r²SCAN+D3(BJ) run on bismuth selenobromide [P63mc] finished: stiffness matrix element C33 = 24.91 GPa, stiffness matrix element C44 = 8.62 GPa, ν_VRH = 0.269
LDA run on carbon ditelluride [Pbcn] finished: formation energy per atom = 1.30 eV per atom
PBEsol run on TiCuAgF8 [P3m1], at 12 GPa (remark: doubtful) finished: magnetic moment per atom = 0.01 Bohr magnetons per atom
r2SCAN run on CsRbNaYCl6 [F-43m], -2.4% biaxial strain in the (001) plane finished: volume = 29.3 A^3/atom
SCAN+rVV10 run on Sn8Bi2AsP3 [Pm] (remark: doubtful: it includes the strain energy of another functional's geometry) finished: formation energy per atom = 0.06 eV per atom
r²SCAN+D3(BJ) run on La2CI2 [P-3m1], on the lattice of Y2CI2 finished: average distance from each atom to its closest neighbor = 2.873 Å, average La-site bond length (3 nearest neighbors) = 2.659 Å
PBEsol run on Mg2SnS4 [I-42m], +3.6% biaxial strain in the (100) plane, other dimensions held finished: calculated smallest direct gap = 2.346 eV; vs observed: unstrained Mg2SnS4 (orthorhombic, Pnma): band gap = 2.05 eV (approximate)
PET-OMat-S (machine-learned potential) run on barium metaniobate [Pmma] finished: volume = 14.7 A^3/atom; vs observed: BaNb2O6 (P21/c): volume = 13.86 Å³/atom (diffraction)